When SrCuAs (P63/mmc) is calculated with HISS (remark: without LO-TO splitting), the maximum zone-center phonon frequency (no LO-TO splitting) is 199 cm⁻¹. When YGaOSe2 (P4/nmm) is calculated with hybrid DFT (HSE06) (remark: without LO-TO splitting), the maximum zone-center phonon frequency (no LO-TO splitting) is 514 cm⁻¹. When NaHf2N3 (P-3m1) ((0001) biaxial strain, ε∥ = +1%, ε⊥ = 0) is calculated with BLYP (remark: without LO-TO splitting), the maximum zone-center phonon frequency (no LO-TO splitting) is 604 cm⁻¹. We ran PET-OMat-S (machine-learned potential) on V2Au (C2/m) ([001] axis strained by -2.4%, remaining dimensions unchanged) (remark: without LO-TO splitting) and found that its maximum zone-center phonon frequency (no LO-TO splitting) is 292 cm⁻¹. When Ni3AuIn4 (Im-3m) is calculated with DFT-PBEsol (remark: without LO-TO splitting), the maximum zone-center phonon frequency (no LO-TO splitting) is 199 cm⁻¹. We ran HSE03 on HfPdCuIn (F-43m) (remark: without LO-TO splitting) and found that its maximum zone-center phonon frequency (no LO-TO splitting) is 157 cm⁻¹. When Rb2TeSOF4 (Cm) is calculated with DFT (r2SCAN) (remark: without LO-TO splitting), the maximum zone-center phonon frequency (no LO-TO splitting) is 812 cm⁻¹. We ran hybrid DFT (HSE06) on TaIrRhIn (I-4m2) (remark: without LO-TO splitting) and found that its maximum zone-center phonon frequency (no LO-TO splitting) is 202 cm⁻¹. When Na2PdC2 (P-3m1) is calculated with DFT-PBEsol (remark: without LO-TO splitting), the maximum zone-center phonon frequency (no LO-TO splitting) is 1845 cm⁻¹. In the lab, it shows a highest zone-centre phonon of 1862 cm⁻¹ (powder, Raman). We ran SOGGA on LuTi2InC (P4/mmm) (at the lattice parameters of ScTi2InC) (remark: without LO-TO splitting) and found that its maximum zone-center phonon frequency (no LO-TO splitting) is 708 cm⁻¹. When BaMnGe (P4/nmm) (-2% (100) biaxial strain) is calculated with DFT-PBEsol (remark: doubtful: this method may have relaxed the cell to another structure than the given one; without LO-TO splitting), the maximum zone-center phonon frequency (no LO-TO splitting) is 280 cm⁻¹. We ran rev-vdW-DF2 on Sn3PtS7Te (R3m) (remark: without LO-TO splitting) and found that its maximum zone-center phonon frequency (no LO-TO splitting) is 319 cm⁻¹. When chalcopyrite CdSnAs2 (I-42d) ([110] axis strained uniaxially by +2%) is calculated with DFT-PBEsol (remark: without LO-TO splitting), the maximum zone-center phonon frequency (no LO-TO splitting) is 220 cm⁻¹. We ran MACE-MPA-0 (machine-learned potential) on AuAl6Si2 (P-62m) (remark: without LO-TO splitting) and found that its maximum zone-center phonon frequency (no LO-TO splitting) is 342 cm⁻¹. We ran DFT (r2SCAN) on Ga3InNAs3 (Pmm2) (remark: without LO-TO splitting) and found that its maximum zone-center phonon frequency (no LO-TO splitting) is 421 cm⁻¹. When MnAgZnIn (P4mm) (-2.25% uniaxial strain along [110]) is calculated with hybrid DFT (HSE06) (remark: doubtful: it relaxed to a cell whose proportions differ from the given one's by over 8%; without LO-TO splitting), the maximum zone-center phonon frequency (no LO-TO splitting) is 184 cm⁻¹.